Calculated properties

crystal & space group & case & theory & result & measured \\
\hline
InAuO & Cmme & at 6 GPa & GGA-PBEsol & unit-cell edge length a 6.106 Å; cell length b 8.600 Å; c-axis lattice parameter 4.005 Å; mass per unit volume 10.35 g/cm3; mean nearest-neighbour distance 2.094 Å & - \\
NiAs-type molybdenum mononitride & P6$_3$/mmc & +1% biaxial strain in the (0001) plane & GGA-PBEsol & unit-cell edge length a 2.859 Å; c-axis lattice parameter 5.612 Å; mass per unit volume 9.190 g/cm3; mean nearest-neighbour distance 2.166 Å; distance from nitrogen to the closest atom in its first coordination shell 2.166 Å; maximum distance from N to its first-shell neighbors 2.166 Å & unstrained MoN (phase not stated): density 9180 kg/m³ \\
wurtzite aluminium antimonide & - & -0.75% biaxial strain in the (0001) plane & GGA-PBEsol & unit-cell edge length a 4.317 Å; c-axis lattice parameter 7.185 Å; mass per unit volume 4.260 g/cm3; mean nearest-neighbour distance 2.656 Å; distance from aluminum to the closest atom in its first coordination shell 2.656 Å; maximum distance from Al to its first-shell neighbors 2.675 Å & unstrained AlSb (cubic, F-43m): density 4.26 g/cm³ (298 K) \\
Eu$_{10}$RuAu$_3$ & P6$_3$/mmc & - & PBE+U & unit-cell edge length a 10.35 Å; c-axis lattice parameter 10.02 Å & - \\
GaAl$_2$N$_3$ & P3m1 & -3% biaxial strain in the (0001) plane & GGA-PBE & unit-cell edge length a 3.063 Å; c-axis lattice parameter 15.52 Å; mass per unit volume 4.364 g/cm3; mean nearest-neighbour distance 1.888 Å; distance from gallium to the closest atom in its first coordination shell 1.909 Å; maximum distance from Ga to its first-shell neighbors 1.973 Å & - \\
ordered Ta$_{0.125}$Nb$_{0.875}$C & P2/m & - & GGA-PBEsol & unit-cell edge length a 5.450 Å; cell length b 3.142 Å; c-axis lattice parameter 10.43 Å; mass per unit volume 8.752 g/cm3; mean nearest-neighbour distance 2.220 Å; lattice angle β of the conventional cell 99.97 ° & - \\
lead zirconium oxide (PbZrO$_3$) & P4mm & -1% biaxial strain in the (001) plane & GGA-PBEsol & unit-cell edge length a 4.076 Å; c-axis lattice parameter 4.305 Å; mass per unit volume 8.043 g/cm3; mean nearest-neighbour distance 2.125 Å; distance from zirconium to the closest atom in its first coordination shell 1.971 Å; maximum distance from Zr to its first-shell neighbors 2.333 Å & unstrained PbZrO3 (Pbam): density 8.3 g/cm³ \\
beta-sodium bisulphate & - & - & r²SCAN & unit-cell edge length a 5.088 Å; cell length b 7.511 Å; c-axis lattice parameter 9.207 Å; mass per unit volume 2.458 g/cm3; mean nearest-neighbour distance 1.449 Å; lattice angle β of the conventional cell 112.8 ° & a = 5.147 Å (diffraction, on the paper's own axes); NaHSO4 (P-1): density 2435 kg/m³ (286 K) \\